compound	space group	system	observed	theory	remark	result
CdMgS2	R3m	-	-	WC	-	formation energy per atom -1.04 eV/atom
BaISe	Immm	constrained to the BaTeI lattice	-	DFT (PBEsol)	without LO-TO splitting	top zone-centre optical mode 280 cm⁻¹
CdMgP4Si2	I-4	-	-	DFT (PBEsol)	-	calculated energy gap 1.33 eV
inverse Heusler Mn2RuSn	F-43m	-	-	DFT (LDA)	doubtful	mean density of states in a window of roughly ±0.2 eV centred on EF 0.467 states/eV per atom; average vF 2.178 10⁵ m/s; spin polarisation near the Fermi level 87.64 %; highest spin moment of any atom 2.770 Bohr magnetons
Ga5P2As2Sb	Imm2	-	-	DFT (LDA)	-	cell volume per atom 22.1 A^3/atom
Mo2TaW	Cmmm	-	-	optPBE-vdW	-	formation energy per atom -0.07 eV/atom
Ge3SiTa4Ti4	Amm2	-	-	rMS-RPBEl	-	mean density of states in a window of roughly ±0.4 eV centred on EF 0.581 states/eV per atom
AgBTe2	Cc	at 4 GPa	-	DFT (r2SCAN)	doubtful: it relaxed to a cell whose proportions differ from the given one's by over 8%	cell volume per atom 24.1 A^3/atom
beta-silver tetraiodocadmate	I-42m	under biaxial strain of -1.2% in the (100) plane	-	DFT (PBEsol)	-	cell volume per atom 35.8 A^3/atom
BaNb2O6Sr	Fm-3m	-	-	r2SCAN+rVV10	-	cell volume per atom 13.4 A^3/atom
Ge3C	P-4m2	-	-	optB88-vdW	-	mean density of states in a window of roughly ±0.2 eV centred on EF 0.120 states/eV per atom
Hf3P4ScTi4	I4mm	-	-	DFT (r2SCAN)	-	mean density of states in a window of roughly ±0.4 eV centred on EF 0.512 states/eV per atom
Cd2MgS3	I-4m2	+1% axial strain in the [001] direction	-	DFT (r2SCAN)	-	strain energy per atom 0.178 meV atom⁻¹; σ (uniaxial, tension positive) 0.279 GPa
Pb2SSe3Sn2	R3m	-	-	MACE-MPA-0 (machine-learned potential)	-	lowest q = 0 optical phonon frequency ν_opt (minus sign if imaginary) 19.63 cm⁻¹
AlGaZr	Pmma	-	-	DFT (r2SCAN)	-	D_calc 5.804 g/cm3; avg. NN distance rNN 2.603 Å; a-axis length 4.195 Å; b lattice parameter 3.528 Å; c lattice constant 7.266 Å; ⟨d⟩ from the Zr site to its 14 NNs 3.072 Å
CaYIr4	F-43m	-	-	hybrid DFT (HSE06)	-	mean density of states in a window of roughly ±0.2 eV centred on EF 0.679 states/eV per atom; Voigt–Reuss–Hill shear modulus 85.62 GPa; aggregate Young's modulus Y (VRH) 224.9 GPa; C11 293.5 GPa; C12 154.1 GPa; C44 98.26 GPa
C4Mo2SiTi	P3m1	-	-	SevenNet-l3i5 (machine-learned potential)	doubtful: it relaxed to a cell whose proportions differ from the given one's by over 8%	bulk modulus B 220 GPa
CaIn2Se4	Fd-3m	-	-	hybrid DFT (HSE06)	-	me* 0.16 m₀
MgNiO2	Pmmm	-	-	DFT (PBEsol)	-	formation energy per atom -1.74 eV/atom
zirconium monoarsenide	R3m	-	-	DFT (LDA)	-	formation energy per atom -1.22 eV/atom
SSn6Te5	P-3m1	at 3 gigapascals	-	PET-OMat-S (machine-learned potential)	-	cell volume per atom 29.4 A^3/atom
BiSe3Tl	R3m	-	-	r2SCAN+D3(BJ)	without LO-TO splitting	top zone-centre optical mode 177 cm⁻¹
SbScSe	I4/mmm	-	-	DFT (r2SCAN)	-	bulk modulus B 75 GPa
GeO8Sn3	P-4m2	under biaxial strain of +1% in the (110) plane	-	DFT (r2SCAN)	-	static k value 15.0
GaHfTa	Fmmm	-	-	MACE-MPA-0 (machine-learned potential)	-	bulk modulus B 154 GPa
zinc telluride	P6_3mc	-	ZnTe (zinc blende, F-43m): highest zone-centre phonon = 177 cm⁻¹ (single crystal, 300 K, off-resonance Raman)	hybrid DFT (HSE06)	without LO-TO splitting	top zone-centre optical mode 200 cm⁻¹
Cu3RhSc2Si4	C222	-	-	PET-OMat-S (machine-learned potential)	-	Voigt–Reuss–Hill shear modulus 54.49 GPa; aggregate Young's modulus Y (VRH) 143.5 GPa; maximum zone-centre phonon frequency ω_max of the modelled cell 499.6 cm⁻¹; energy relative to the composition-weighted average of ScRh2Si2 and ScCu2Si2 in their I4/mmm forms 13.92 meV atom⁻¹; isotropic Poisson ratio (VRH) 0.317; longitudinal wave speed cL in a polycrystal 6.075 km s⁻¹
scheelite-type ScVO4	I41/a	+1% biaxial strain in the (110) plane	-	DFT (r2SCAN)	-	static k value 22.2
Ni4SnSiO8	F-43m	at 2 GPa	-	SevenNet-l3i5 (machine-learned potential)	-	cell volume per atom 10.3 A^3/atom
H3OI	R3m	-	-	HSE06+BSE	-	binding energy of the first direct exciton 0.545 eV; photon energy of the first optically allowed exciton resonance 4.418 eV; refractive index at 589 nm including excitonic effects 1.881
Cd5ZnTe3SSe2	Cm	-	-	DFT (PBEsol)	-	Voigt–Reuss–Hill shear modulus 15.56 GPa; aggregate Young's modulus Y (VRH) 42.13 GPa; maximum zone-centre phonon frequency ω_max of the modelled cell 279.7 cm⁻¹; energy relative to the composition-weighted average of Cd5ZnS4Se2 and Cd5ZnTe4Se2 in their Cm forms 9.270 meV atom⁻¹; isotropic Poisson ratio (VRH) 0.354; longitudinal wave speed cL in a polycrystal 3.488 km s⁻¹
AlCd2In3O8	R-3m	-	-	evGW0@PBEsol	-	calculated lowest direct band-gap energy E_dir 2.546 eV